{"compound": "Sn2MoNbS8", "space_group": "Pmm2", "method": "r2SCAN+rVV10", "length of lattice vector a [Å]": 3.427, "b-axis length [Å]": 12.07, "lattice parameter c [Å]": 6.169}
{"compound": "AgCuO2", "space_group": "P63/mmc", "method": "r²SCAN", "length of lattice vector a [Å]": 2.963, "lattice parameter c [Å]": 12.31}
{"compound": "Cu2PrGe2", "space_group": "I4/mmm", "experiment": "a = 4.154, c = 10.206 Å (CeAl2Ga2 type)", "method": "GGA-PBEsol", "length of lattice vector a [Å]": 4.082, "lattice parameter c [Å]": 10.16}
{"compound": "TlHgKTe", "space_group": "F-43m", "method": "HSE06", "length of lattice vector a [Å]": 8.226, "density [g/cm^3]": 6.821, "mean nearest-neighbor separation [Å]": 3.562, "smallest interatomic separation [Å]": 3.562}
{"compound": "CuNiPtMo9", "space_group": "P4mm", "system": "Nb_Mo defect (next to 8 Mo and 4 Ni), 1 in every 36 substituted", "method": "r²SCAN", "length of lattice vector a [Å]": 3.900, "lattice parameter c [Å]": 11.66, "mean distance between the dopant and its 12 nearest neighbours [Å]": 2.765, "ΔV_atom/V_atom [%]": 0.337}
{"compound": "GaCu3La2", "space_group": "Fmmm", "system": "Pd_Cu defect (site 2 of 2), with 8.33% palladium", "method": "r²SCAN", "length of lattice vector a [Å]": 7.934, "b-axis length [Å]": 8.667, "lattice parameter c [Å]": 15.14, "mean distance between the dopant and its 3 nearest neighbours [Å]": 2.584, "ΔV_atom/V_atom [%]": 0.313}
{"compound": "Ti2GaN", "space_group": "P63/mmc", "system": "In substituting for Ti, 6.25% In", "method": "r²SCAN", "length of lattice vector a [Å]": 3.014, "lattice parameter c [Å]": 13.37, "mean distance between the dopant and its 3 nearest neighbours [Å]": 2.463, "ΔV_atom/V_atom [%]": 1.989}
{"compound": "Zr3Ti2S10", "space_group": "C2/m", "method": "rVV10", "length of lattice vector a [Å]": 13.18, "b-axis length [Å]": 3.610, "lattice parameter c [Å]": 13.74, "density [g/cm^3]": 3.511, "mean nearest-neighbor separation [Å]": 2.501, "lattice parameter β (conventional cell) [degrees]": 93.34}
{"compound": "CuCNS", "space_group": "P63mc", "experiment": "a = 3.85, c = 10.938 Å", "method": "GGA-PBEsol", "length of lattice vector a [Å]": 3.761, "lattice parameter c [Å]": 10.86}
{"compound": "Bi2CuZr6", "space_group": "P31m", "system": "As_Bi defect, 1 in every 6 substituted", "method": "r²SCAN", "length of lattice vector a [Å]": 7.764, "lattice parameter c [Å]": 3.791, "mean distance between the dopant and its 9 nearest neighbours [Å]": 2.937, "ΔV_atom/V_atom [%]": -2.004}
{"compound": "AlMgNO", "space_group": "Pca21", "system": "Ga_Al defect, with 25% gallium", "method": "HSE06", "length of lattice vector a [Å]": 5.543, "b-axis length [Å]": 6.374, "lattice parameter c [Å]": 5.094, "mean distance between the dopant and its 4 nearest neighbours [Å]": 1.929, "ΔV_atom/V_atom [%]": 1.448}
{"compound": "Nb2NiS4Se2", "system": "Te_S defect (next to 3 Nb) in a sheet, 1 in every 12 substituted", "method": "r²SCAN", "length of lattice vector a [Å]": 3.345, "b-axis length [Å]": 18.10, "vertical height h between the lowest and highest atoms [Å]": 3.502, "mean distance between the dopant and its 3 nearest neighbours [Å]": 2.874, "relative variation of the area per atom [%]": 0.963}
{"compound": "Ga8As5Sb3", "space_group": "P-4", "method": "r²SCAN", "length of lattice vector a [Å]": 5.845, "lattice parameter c [Å]": 11.66}
{"compound": "Au3Pt", "space_group": "Pmm2", "system": "Co_Pt defect, 1 in every 8 substituted", "method": "r²SCAN", "length of lattice vector a [Å]": 2.901, "b-axis length [Å]": 4.782, "lattice parameter c [Å]": 4.867, "mean distance between the dopant and its 12 nearest neighbours [Å]": 2.852, "ΔV_atom/V_atom [%]": -0.350}
{"compound": "double perovskite IrSm2MgO6", "method": "GGA-PBEsol", "remark": "doubtful", "length of lattice vector a [Å]": 5.406, "b-axis length [Å]": 5.602, "lattice parameter c [Å]": 9.398, "density [g/cm^3]": 8.729, "mean nearest-neighbor separation [Å]": 2.057, "lattice parameter β (conventional cell) [degrees]": 124.9}
{"compound": "2H-molybdenum(IV) telluride", "experiment": "a = 3.52, c = 13.97 Å (hexagonal)", "method": "r2SCAN+rVV10", "length of lattice vector a [Å]": 3.542, "lattice parameter c [Å]": 14.17}
{"compound": "L12 Ni3Fe", "space_group": "Pm-3m", "system": "Hf substituting for Fe, 1 in 8", "method": "r²SCAN", "length of lattice vector a [Å]": 3.541, "mean distance between the dopant and its 12 nearest neighbours [Å]": 2.575, "ΔV_atom/V_atom [%]": 2.350}
{"compound": "In2Ga5Sb7", "space_group": "I-4m2", "system": "Al substituting for Ga (site 2 of 3), 1 in 10", "method": "r²SCAN", "length of lattice vector a [Å]": 4.424, "lattice parameter c [Å]": 43.84, "mean distance between the dopant and its 4 nearest neighbours [Å]": 2.686, "ΔV_atom/V_atom [%]": 0.153}
{"compound": "PtSSe", "system": "As substituting for Se (site 2 of 3) in a sheet, 1 in 9", "method": "r²SCAN", "length of lattice vector a [Å]": 3.613, "b-axis length [Å]": 18.86, "vertical height h between the lowest and highest atoms [Å]": 2.909, "mean distance between the dopant and its 3 nearest neighbours [Å]": 2.447, "relative variation of the area per atom [%]": 0.361}
{"compound": "Zn3Cd3TeS3Se2", "space_group": "Cm", "method": "r²SCAN", "length of lattice vector a [Å]": 17.98, "b-axis length [Å]": 4.130, "lattice parameter c [Å]": 8.273}
{"compound": "Al6In2As3Sb5", "space_group": "R3m", "system": "Ge_Sb defect (site 5 of 5), 1 in every 15 substituted", "method": "r²SCAN", "length of lattice vector a [Å]": 4.283, "lattice parameter c [Å]": 84.61, "mean distance between the dopant and its 4 nearest neighbours [Å]": 2.471, "ΔV_atom/V_atom [%]": -0.978}
{"compound": "tellurium(VI) oxide", "space_group": "R-3c", "system": "Lu_Te defect, with 12.5% lutetium", "method": "r²SCAN", "length of lattice vector a [Å]": 4.970, "lattice parameter c [Å]": 13.39, "mean distance between the dopant and its 6 nearest neighbours [Å]": 2.132, "ΔV_atom/V_atom [%]": 3.474}
{"compound": "ZnBeTe2", "space_group": "Cm", "system": "Cu_Zn defect (site 2 of 2), 1 in every 8 substituted", "method": "r²SCAN", "length of lattice vector a [Å]": 13.77, "b-axis length [Å]": 4.116, "lattice parameter c [Å]": 7.223, "mean distance between the dopant and its 4 nearest neighbours [Å]": 2.561, "ΔV_atom/V_atom [%]": -0.974}
{"compound": "Ti3Zr3C2N4", "space_group": "Pmm2", "system": "Hf_Zr defect (next to 6 N), with 16.7% hafnium", "method": "r²SCAN", "length of lattice vector a [Å]": 3.151, "b-axis length [Å]": 4.467, "lattice parameter c [Å]": 9.461, "mean distance between the dopant and its 6 nearest neighbours [Å]": 2.208, "ΔV_atom/V_atom [%]": -0.462}
{"compound": "MgRh4NiIn2", "space_group": "P4/mmm", "method": "r²SCAN", "length of lattice vector a [Å]": 4.398, "lattice parameter c [Å]": 6.224}
{"compound": "Au3Na2KP2", "space_group": "R-3m", "method": "r²SCAN", "length of lattice vector a [Å]": 5.863, "lattice parameter c [Å]": 18.78}
{"compound": "In2B2As3Sb", "space_group": "P1", "method": "r²SCAN", "length of lattice vector a [Å]": 3.804, "b-axis length [Å]": 6.752, "lattice parameter c [Å]": 7.046, "density [g/cm^3]": 5.787, "mean nearest-neighbor separation [Å]": 2.259, "mean interatomic distance between indium and its 4 nearest neighbouring atoms [Å]": 2.655}
{"compound": "wurtzite magnesium telluride", "system": "In_Mg defect, 1 in every 18 substituted", "method": "r²SCAN", "length of lattice vector a [Å]": 4.592, "lattice parameter c [Å]": 7.481, "mean distance between the dopant and its 4 nearest neighbours [Å]": 2.986, "ΔV_atom/V_atom [%]": 1.246}
{"compound": "SrNiCuZn", "space_group": "R3m", "method": "r²SCAN", "length of lattice vector a [Å]": 4.187, "lattice parameter c [Å]": 15.70}
{"compound": "antifluorite Mg2Ge", "space_group": "Fm-3m", "system": "Ti substituting for Mg, 1 in 32", "method": "r²SCAN", "length of lattice vector a [Å]": 6.362, "mean distance between the dopant and its 4 nearest neighbours [Å]": 2.718, "ΔV_atom/V_atom [%]": -0.176}
{"compound": "Bi2Ca2Se5", "space_group": "P-3m1", "system": "Mg_Ca defect, 1 in every 8 substituted", "method": "r2SCAN+D3(BJ)", "length of lattice vector a [Å]": 4.145, "lattice parameter c [Å]": 16.55, "mean distance between the dopant and its 6 nearest neighbours [Å]": 2.816, "ΔV_atom/V_atom [%]": -1.116}
{"compound": "fergusonite lutetium orthoniobate", "system": "Cd_Lu defect, 1 in every 4 substituted", "method": "r²SCAN", "length of lattice vector a [Å]": 7.086, "b-axis length [Å]": 10.86, "lattice parameter c [Å]": 5.072, "mean distance between the dopant and its 8 nearest neighbours [Å]": 2.386, "ΔV_atom/V_atom [%]": 0.906}